CaCd (R-3m) by MACE-MPA-0 (machine-learned potential) -> mean atomic volume 32 Å3/atom
TaLiO3 (No. 63), -2% biaxial strain in the (100) plane by PET-OMAD-S (machine-learned potential) -> mean atomic volume 14 Å3/atom; vs lab value: unstrained TaLiO3 (R3c): volume = 10.56 Å³/atom (diffraction)
ScB5N6 (No. 155) by PET-MAD-S 1.6+D3(BJ) (machine-learned potential) -> mean atomic volume 10 Å3/atom
Ta3Nb3C2N4 (P-3m1) by PBEsol -> mean atomic volume 11 Å3/atom
ordered Sn0.5Ge0.5C7 (No. 115), -0.5% biaxial strain in the (001) plane by LDA -> mean atomic volume 7 Å3/atom
Ga7Te10 (No. 155), at 8 GPa by r²SCAN -> mean atomic volume 27 Å3/atom; vs lab value: Ga7Te10 (R32) at ambient pressure: volume = 31.10 Å³/atom (diffraction)
ZrGeSi4N8 (No. 160), +1% biaxial strain in the (11-20) plane by GFN1-xTB (tight binding) -> mean atomic volume 10 Å3/atom
Zn2AsBr (No. 156), -3% biaxial strain in the (11-20) plane by PET-MAD-S 1.6 (machine-learned potential) -> mean atomic volume 25 Å3/atom
CoNi3Si8 (R-3m), -1% uniaxial strain along [100] by GFN1-xTB (tight binding) -> mean atomic volume 15 Å3/atom
AlGa2InP4 (No. 8), at 1.5 GPa by GFN1-xTB (tight binding) -> mean atomic volume 22 Å3/atom
Rh3YC (No. 221), +1.5% uniaxial strain along [111] by LDA -> mean atomic volume 14 Å3/atom
CuO (Fm-3m), at 12 GPa by r²SCAN -> mean atomic volume 9 Å3/atom; vs lab value: CuO (C2/c) at ambient pressure: volume = 10.13 Å³/atom (diffraction)
In (No. 191) by LDA -> mean atomic volume 26 Å3/atom; vs lab value: In (I4/mmm): volume = 26.14 Å³/atom (diffraction)
Ta2NbN3 (Ima2) by WC -> mean atomic volume 11 Å3/atom
RuTaCN (No. 25), at 4 GPa by MACE-MPA-0 (machine-learned potential) -> mean atomic volume 10 Å3/atom
CuCo4 (No. 8), -3% uniaxial strain along [100] by SevenNet-0 (machine-learned potential) -> mean atomic volume 11 Å3/atom
Fe3MgO2F6 (No. 14) by PBE+U -> mean atomic volume 12 Å3/atom
In4N3As (No. 25), at 10 GPa by LDA -> mean atomic volume 17 Å3/atom
TiLaSi2 (No. 31), +1% biaxial strain in the (001) plane by PBE -> mean atomic volume 20 Å3/atom
Co3Mn (Pm-3m) by PBE (remark: doubtful) -> mean atomic volume 10 Å3/atom
MnZnPd2 (Pmmm) by PBE -> mean atomic volume 15 Å3/atom
InAlS3 (Cm), -1% uniaxial strain along [010] by revPBE+D3(BJ) -> mean atomic volume 20 Å3/atom
W4S7Se (P3m1), +0.8% biaxial strain in the (0001) plane by r2SCAN+rVV10 -> mean atomic volume 19 Å3/atom
Al2GaScN4 (No. 111) by PBEsol -> mean atomic volume 12 Å3/atom
rutile TiO2 (No. 136), -0.5% biaxial strain in the (001) plane by PET-MAD-S 1.6 (machine-learned potential) -> mean atomic volume 10 Å3/atom; vs lab value: unstrained TiO2 (P42/mnm): volume = 10.41 Å³/atom (diffraction)
NiPt2Fe3 (No. 123) by WC (remark: not the ground state) -> mean atomic volume 13 Å3/atom
CuAu-ordered In0.5Ga0.5Sb (No. 115), +0.8% uniaxial strain along [100] by PET-OMat-S (machine-learned potential) -> mean atomic volume 33 Å3/atom
HfSF2 (P4/mmm) by r2SCAN+SOC -> mean atomic volume 21 Å3/atom
Sn8AuPd (No. 21), -2% biaxial strain in the (001) plane by PET-OMAD-S (machine-learned potential) -> mean atomic volume 24 Å3/atom
K3SbS3 (R3c) by PET-OMAD-S (machine-learned potential) -> mean atomic volume 29 Å3/atom
AlNbWN3 (No. 174) by PBE -> mean atomic volume 11 Å3/atom
B2 AgSc by PET-MAD-S 1.6 (machine-learned potential) -> mean atomic volume 20 Å3/atom; vs lab value: volume = 19.86 Å³/atom (diffraction)